* trigonal PdCr2RuP4 (space group No. 164): DFT-PBE average volume per atom 13.7 Å³ per atom
* fcc La (space group Fm-3m): PET-OMat-S (machine-learned potential) average volume per atom 36.6 Å³ per atom [lab value: volume = 37.03 Å³/atom (diffraction)]
* orthorhombic AuCuO4 (space group No. 38): vdW-DF-C09 average volume per atom 10.5 Å³ per atom
* orthorhombic GeSi2O6 (space group No. 21), P = 8 GPa: DFT-PBE average volume per atom 13.9 Å³ per atom
* cubic Cu (space group No. 225): EAM (force field) average volume per atom 11.8 Å³ per atom [lab value: volume = 11.81 Å³/atom (diffraction)]
* monoclinic ordered Si0.5Ge0.25Sn0.25 (space group No. 8), -0.5% equibiaxial strain in (001): DFT-PBEsol average volume per atom 23.7 Å³ per atom
* cubic perovskite YAlO3 (space group Pm-3m), at 5 GPa: DFT-PBEsol average volume per atom 9.7 Å³ per atom [lab value: YAlO3 (P63/mmc) at ambient pressure: volume = 12.34 Å³/atom (diffraction)]
* Na3VO4 (space group I-42m): PET-OMat-S (machine-learned potential) average volume per atom 15.5 Å³ per atom
* monoclinic CoPt3Ge2Si2 (space group No. 6): MACE-MPA-0 (machine-learned potential) average volume per atom 15.1 Å³ per atom
* monoclinic BaBiO3 (space group No. 12): DFT-PBEsol average volume per atom 16.5 Å³ per atom [lab value: volume = 16.51 Å³/atom (diffraction)]
* SnSi2O6 (space group C222), -1.6% biaxial strain in the (001) plane: rigid-ion Morse (force field) average volume per atom 16.6 Å³ per atom
* trigonal InGa2B3N6 (space group No. 156), P = 4.5 GPa: DFT-PBE average volume per atom 9.2 Å³ per atom
* Ge2Sb2STe4 (space group R3m): vdW-DF-C09 average volume per atom 29.0 Å³ per atom
* In2SSe2 (space group P3m1), at 1.5 GPa: MACE-MPA-0+D3(BJ) (machine-learned potential) average volume per atom 23.3 Å³ per atom
* trigonal ordered Sn0.5Ge0.5O2 (space group No. 164), +2% equibiaxial strain in (0001): rVV10 average volume per atom 12.9 Å³ per atom
* TiTa2NbC4 (space group C2/m): DFT (r2SCAN) average volume per atom 11.0 Å³ per atom
* monoclinic Pb2SiSe4 (space group No. 14): DFT-PBEsol average volume per atom 27.9 Å³ per atom [lab value: volume = 27.97 Å³/atom (diffraction)]
* monoclinic Mg3CdZn2O6 (space group No. 8): DFT-PBEsol average volume per atom 12.6 Å³ per atom
* tetragonal MoH (space group No. 131): DFT-PBEsol average volume per atom 9.2 Å³ per atom
* face-centered cubic Pt: DFT (r2SCAN) average volume per atom 15.3 Å³ per atom [lab value: volume = 15.09 Å³/atom (diffraction)]
* orthorhombic Sr2Nb2O7 (space group No. 36): DFT (r2SCAN) average volume per atom 13.9 Å³ per atom [lab value: volume = 13.58 Å³/atom (diffraction)]
* BaSnZr2O6 (space group Pmm2), -2.4% biaxial strain in the (010) plane: DFT-PBE average volume per atom 14.6 Å³ per atom
* hexagonal Zr6NiTe2 (space group No. 189): DFT-PBE average volume per atom 21.3 Å³ per atom
* trigonal Zn3SeTe2 (space group No. 156): Stillinger-Weber (force field) average volume per atom 26.5 Å³ per atom
* rhombohedral CaMg (space group No. 166), R-3m configuration: DFT-PBE average volume per atom 33.0 Å³ per atom
* monoclinic HfZrSnGeO8 (space group No. 6), uniaxial strain ∥ [001]: -1%: PET-OMat-S (machine-learned potential) average volume per atom 12.0 Å³ per atom
* tetragonal LiAgIn2Se4 (space group No. 82): DFT (LDA) average volume per atom 25.5 Å³ per atom
* monoclinic NaCrMoS4 (space group No. 10): PET-OMat-S (machine-learned potential) average volume per atom 20.3 Å³ per atom
* monoclinic Ca3MnO4 (space group No. 12), +1% equibiaxial strain in (010): rigid-ion Morse (force field) average volume per atom 13.2 Å³ per atom
* brownmillerite-type Sr2In2O5, uniaxial strain ∥ [100]: +1.6%: DFT (r2SCAN) average volume per atom 15.8 Å³ per atom [lab value: unstrained Sr2In2O5 (Ima2): volume = 15.46 Å³/atom (diffraction)]
* MgCuO2 (space group Ama2): MACE-MPA-0 (machine-learned potential) average volume per atom 12.6 Å³ per atom
* hexagonal TiAl (space group No. 187): DFT-PBE average volume per atom 16.7 Å³ per atom